According to DFT-PBE, monoclinic Ga$_{4}$Al$_{2}$AsN$_{3}$P$_{2}$ in C2, monoclinic has a ρ of 4.494 g/cm^3, an average nearest-neighbor distance of 2.088 Å, a lattice parameter along the a axis of 5.074 Å, a cell length b of 14.71 Å, a lattice parameter c of 5.066 Å and a conventional-cell β of 90.52 deg.
According to rigid-ion Morse (force field), trigonal CaZrO$_{3}$ in P3m1, trigonal has a volume of 13 Å3/atom. In the lab, CaZrO3 (Pm-3m) shows a volume of 12.99 Å³/atom (diffraction).
According to PET-MAD-S 1.6 (machine-learned potential), MgAgN in Pnma has a volume of 13 Å3/atom.
According to DFT (LDA), an ultrathin sheet of 1T-CrTe$_{2}$ (2-layer slab) has a vacuum work function of 5.4 eV.